Calculated properties

rSCAN gives L12 Au3Ni a mean magnitude of the group velocity on the Fermi surface of 5.107 10⁵ m/s.
PBE+D3(BJ) predicts that Bi3SbTe6 (space group R3m) (-0.8% biaxial strain in the (0001) plane) has a volume per atom of 33 Å³ per atom.
When WSeS (alloy, P63/mmc) is measured, the optical gap is 1.77 eV (1 layer, micro-photoluminescence peak). GFN1-xTB (tight binding) predicts that WSeS (space group Cm) (+2% biaxial strain in the (001) plane) has a computed minimum direct band gap of 1.340 eV.
PBEsol+U gives ZnLa4HgSe8 (space group I-4) (-2% biaxial strain in the (001) plane) a computed band gap E_g of 1.3 eV.
PBEsol predicts that Sc3GaO6 (space group R3) has an electron effective mass of 1.64 mₑ.
PBEsol gives Pb2Sc2Te5 (space group Cm) a volume per atom of 32 Å³ per atom.
PBE predicts that TaNbW2Mo2 (space group Amm2) (+1.6% biaxial strain in the (100) plane, other dimensions held) has a density of states N(E) averaged over approximately E_F ± 0.2 eV of 0.492 states/eV per atom.
PBEsol predicts that CaY2CrO6 (space group R-3) (at 4 GPa) has a density of states N(E) averaged over approximately E_F ± 0.2 eV of 0.545 states/eV per atom, a degree of spin polarisation around E_F of 100 % and a highest spin moment of any atom of 1.841 μB.
PBEsol gives Li4Mg (space group C2/m) (+3% biaxial strain in the (001) plane) a computed band gap E_g of 0.0 eV.
PBEsol gives InGaSb2 (space group P3m1) (-1.5% uniaxial strain along [0001]) a strain energy of 2.059 meV per atom and a longitudinal stress in uniaxial tension (+) or compression (−) of -1.356 GPa.
PET-MAD-S 1.6+D3(BJ) (machine-learned potential) gives a sheet of Sb2Te3 (+6% biaxial strain in its plane) a strain energy of 44.98 meV per atom and a mean in-plane 2D stress (positive = tensile) of 3.340 N/m.
PBE predicts that CoAgCuAl (space group I-4m2) has a density of states N(E) averaged over approximately E_F ± 0.4 eV of 0.862 states/eV per atom and a highest spin moment of any atom of 1.043 μB.